Simulation summary

At the PBEsol+SOC level, TaMo in R-3m shows a density of states within about 0.2 eV of the Fermi level of 0.742 states/eV per atom.
According to DFT-PBEsol, K₅AgS₃ in #189 (remark: doubtful: the cell is unstable against strain in DFT) has an elastic constant C11 of 31.90 GPa, an elastic constant C12 of 28.79 GPa, an elastic constant C13 of 0.20 GPa, an elastic constant C33 of 27.13 GPa and an elastic constant C44 of -11.85 GPa.
According to PET-MAD-S 1.6 (machine-learned potential), Sc₂B₃N₅ in #5 has a lowest optical phonon at the zone centre (negative if imaginary) of 140.8 cm⁻¹.
At the MACE-MPA-0 (machine-learned potential) level, ZrVSi₂ in #26 shows a bulk modulus of 132 GPa.
According to rSCAN, orthorhombic GeS in Pnma (+3% biaxial strain in the (100) plane, other dimensions held) (remark: doubtful) has a hole mass (harmonic mean over directions) of 0.552 m_e. In the lab, unstrained GeS (orthorhombic layered, Pnma) shows a hole mass of 1.59 m_e (along b, 77 K, ARPES).
According to HSE06@PBE, pyrite-type magnesium peroxide has a computed band gap of 6.59 eV. In the lab, MgO2 (Pa-3) shows an optical gap of 4.41 eV (nanostructure, UV-Vis absorption).
At the PET-OMAD-S (machine-learned potential) level, GaAlSb2 in Cm (+2.4% uniaxial strain along [100]) shows an energy relative to the unstrained cell of 4.121 meV/atom and a uniaxial stress, positive in tension of 1.937 GPa.
At the PET-OMat-S (machine-learned potential) level, Bi2CuSn in C2/m (at 0.5 GPa) (remark: doubtful: it relaxed to a cell whose proportions differ from the given one's by over 8%) shows a volume of 26.4 Å³/atom.
According to PET-OMat-S (machine-learned potential), bismuth ferrite in #161 (remark: not the ground state) has a volume of 12.9 Å³/atom. In experiments on it, the volume is 12.46 Å³/atom (298 K, diffraction).
At the DFT-PBEsol level, PdNi₂ in #71 ((010) in-plane biaxial strain of -2%) shows a density of states within about 0.2 eV of the Fermi level of 1.611 states/eV per atom, a spin polarisation near the Fermi level of -79.05 %, a largest spin moment on one atom of 0.703 μB, an energy relative to the unstrained cell of 6.634 meV/atom and a mean in-plane stress, positive in tension of -4.760 GPa.
According to AM05, WMoSi2C4 in P3m1 (P3m1 order with 10% unlike pairs) (remark: doubtful: it includes the strain energy of another functional's geometry) has an energy relative to the P3m1 order with 20% unlike pairs of 16.02 meV/atom.
According to DFT-PBE, ordered Mg₀.₅Zn₀.₅O in #31 (+1% [010] uniaxial strain) has a lattice constant a of 3.286 Å, a lattice constant b of 5.609 Å, a lattice constant c of 5.575 Å, a density of 3.933 g/cm³, a mean distance to the nearest neighbour of 1.970 Å and a shortest distance from O to its first shell of neighbours of 1.969 Å.
According to MACE-MPA-0 (machine-learned potential), GeAl2O4 in Fd-3m (remark: without LO-TO splitting) has a top optical phonon of 684 cm-1.
According to DFT-r2SCAN, SnGe4SeTe4 in Cm (+1% biaxial strain in the (010) plane) has a computed band gap of 0.54 eV.
According to DFT-PBEsol, CuAuO₂ in #166 (at 8 GPa) (remark: doubtful: the run may have ended in a false, metastable or unconverged electronic or spin state) has a density of states within about 0.2 eV of the Fermi level of 0.840 states/eV per atom, a mean Fermi velocity of 2.879 10⁵ m/s and a largest spin moment on one atom of 0.000 μB.
According to SevenNet-0 (machine-learned potential), NaZnSn in #194 (remark: doubtful: it relaxed to a cell whose proportions differ from the given one's by over 8%) has a volume of 22.6 Å³/atom.